MgCdSe2 (No. 123) / GGA-PBEsol / bulk modulus B0: 69 GPa
MgSc2SiSe6 (No. 148) / GGA-PBEsol / C13: 33.45 GPa / C33: 109.1 GPa / C44: 28.72 GPa / νH: 0.270 / polycrystalline longitudinal elastic wave velocity vl: 4.265 km s⁻¹ / speed of sound (shear waves, polycrystal): 2.392 km s⁻¹
Cu2HgSiO4 (No. 31), -2.25% uniaxial strain along [010] / MACE-MPA-0 (machine-learned potential) / cell volume per atom: 13 A^3/atom
Sn3Si3C4Ge2 (No. 156) / rVV10 / cell volume per atom: 18 A^3/atom
CsNa2Bi (No. 160) / SevenNet-0 (machine-learned potential) / GH: 5.72 GPa / modulus of elasticity (Hill average): 14.38 GPa / C11: 22.08 GPa / C12: 8.24 GPa / C13: 4.33 GPa / C33: 13.98 GPa
vanadium monophosphide (VP) (No. 109) / r²SCAN / GH: 119.2 GPa / modulus of elasticity (Hill average): 294.8 GPa / C11: 330.2 GPa / C12: 160.8 GPa / C13: 112.7 GPa / C33: 266.1 GPa
PtPd3Ni4 (I4/mmm), -3% biaxial strain in the (001) plane / SevenNet-l3i5 (machine-learned potential) / strain energy per atom: 14.57 meV atom⁻¹ / average in-plane normal stress (+ tensile, − compressive): -6.193 GPa
C7H10N2O2 (No. 2), at 6 GPa / r2SCAN+D3(BJ) / cell volume per atom: 7 A^3/atom [measured: C7H10N2O2 (P-1) at ambient pressure: volume 8.66 Å³/atom (150 K, diffraction)]
MgPb4S4Se (No. 160) / PET-OMAD-S (machine-learned potential) (remark: without LO-TO splitting) / ω_max(Γ): 277 cm-1
BaScAgSe3 (No. 11) / r²SCAN / conduction-band effective mass: 0.55 m0
Ti3Cu4 (No. 139), -1.5% uniaxial strain along [110] / SOGGA / DOS near EF (about ±0.2 eV): 0.533 states/eV per atom / spin polarization near EF: 2.38 % / largest atomic spin magnetic moment: 0.254 Bohr magnetons [measured: unstrained Ti3Cu4 (I4/mmm): ordered moment 0.17 μB (single crystal, for Ti, 5 K, single-crystal neutron diffraction)]
ErV2 (P6/mmm) / HSE06 / cell volume per atom: 18 A^3/atom
Sn5S2SeTe2 (R-3m), -0.8% biaxial strain in the (0001) plane / PET-OMAD-S (machine-learned potential) / strain energy per atom: 0.531 meV atom⁻¹ / average in-plane normal stress (+ tensile, − compressive): -0.404 GPa
KRuO3 (P21/c), -0.5% biaxial strain in the (001) plane / GGA-PBEsol (remark: doubtful: the cell isn't fully relaxed) / total magnetic moment per atom: 0.1 Bohr magnetons per atom
hafnium orthosilicate (HfSiO4) (No. 141), -0.5% uniaxial strain along [001] / r²SCAN / strain energy per atom: 0.400 meV atom⁻¹ / axial stress under uniaxial loading (tensile positive): -2.109 GPa
LaAg2Al2 (No. 139) / GGA-PBEsol / calculated bandgap energy: 0.0 eV
HgRu2P (No. 63) / r²SCAN / calculated bandgap energy: 0.0 eV
LaIrAg (Imma) / PET-MAD-S 1.6 (machine-learned potential) / cell volume per atom: 20 A^3/atom
In4Se5S3 (No. 8), Cm order with 33% unlike pairs / r2SCAN+D3(BJ) / ΔEf: -0.6 eV atom⁻¹
LaPdCuLi (R3m), +1.2% shear strain between [11-20] and [1-100] / HSE06 / calculated bandgap energy: 0.0 eV
Ti5Mo4Al (No. 123) / r2SCAN-L / cell volume per atom: 16 A^3/atom
Co7Ga3 (No. 12) / MACE-MPA-0 (machine-learned potential) / cell volume per atom: 12 A^3/atom
Na6CrFeSi2C2O14 (No. 6), +1.5% shear strain between [010] and [100] / MACE-MPA-0 (machine-learned potential) (remark: not the ground state) / strain energy per atom: 0.261 meV atom⁻¹ / shear stress σs: 0.462 GPa
C7H6Cl4N2O2 (No. 9), at 4 GPa / LDA (remark: doubtful) / conduction-band effective mass: 1.59 m0